Computed values

formula & symmetry & system & method & V/N [A^3/atom] & experiment \\
\hline
inverse perovskite Ba3PbO & Pm-3m & -1.6% biaxial strain in the (001) plane & MACE-MPA-0 (machine-learned potential) & 33.2 & unstrained Ba3PbO (Pm-3m): volume 32.54 Å³/atom (diffraction) \\